Computed values

- zabuyelite (Li2CO3) (C2/c): PBE0 volume 9.8 Å³ per atom; vs lab value: volume = 9.74 Å³/atom (diffraction)
- monoclinic vanadium dioxide fluoride (VO₂F) (P2₁/c, monoclinic): r2SCAN+rVV10 volume 11.7 Å³ per atom
- rhombohedral Ag₂ReI₆ (R3̄, rhombohedral): r2SCAN+rVV10 volume 33.2 Å³ per atom
- orthorhombic sulfur(IV) fluoride (SF₄) (Fdd2, orthorhombic): r2SCAN+D4 volume 15.2 Å³ per atom
- tetragonal Sr₅Cu₂F₁₂ (P4/mmm, tetragonal): r2SCAN+rVV10 volume 15.7 Å³ per atom
- monoclinic AlHSe (C2, monoclinic): r2SCAN+rVV10 volume 16.9 Å³ per atom
- Cu2ScO4 (I41/a): DFT-r2SCAN volume 9.9 Å³ per atom
- monoclinic Ni₂Co₂O₅ (C2/m, monoclinic): r2SCAN+U volume 9.8 Å³ per atom
- U2RhSi3 (P6/mmm): DFT-r2SCAN volume 19.1 Å³ per atom
- rhombohedral K₆Lu₅VO₁₂ (R3m, rhombohedral): r2SCAN+U volume 15.2 Å³ per atom
- TaRe2Te3 (Pm): r2SCAN+rVV10 volume 27.4 Å³ per atom
- trigonal PbMnFe₄O₈ (P31m, trigonal): r2SCAN+U volume 12.9 Å³ per atom
- ZrCl3 (C2/m): r2SCAN+rVV10 volume 25.5 Å³ per atom
- Ta3Mo2Ga3C (P63/mcm): DFT-PBE volume 14.8 Å³ per atom
- orthorhombic NaNi₂AlO₄ (Cmmm, orthorhombic): r2SCAN+U volume 9.2 Å³ per atom
- cubic LiVCo₂ (Fm3̄m, cubic): DFT-PBE volume 10.9 Å³ per atom
- Ti2NiOsP2 (Pmc21): DFT-r2SCAN volume 13.1 Å³ per atom
- orthorhombic Ru₂SbP (Pmn2₁, orthorhombic): DFT-r2SCAN volume 15.9 Å³ per atom
- LiThON (R-3m): DFT-r2SCAN volume 13.9 Å³ per atom
- trigonal Ni₄O₃F₂ (P3̄m1, trigonal): DFT-PBE volume 10.8 Å³ per atom
- tetragonal argentic oxide (AgO) (P4₂/mmc, tetragonal): DFT-HSE06 volume 14.6 Å³ per atom; vs lab value: AgO (C2/c): volume = 13.33 Å³/atom (diffraction)
- monoclinic PdSCl (C2/m, monoclinic): rev-vdW-DF2 volume 21.3 Å³ per atom
- monoclinic Ca₃U₂O₉ (C2/c, monoclinic): r2SCAN+rVV10 volume 15.5 Å³ per atom
- tetragonal Ti₄VSiSb₂ (I4/mcm, tetragonal): DFT-r2SCAN volume 16.9 Å³ per atom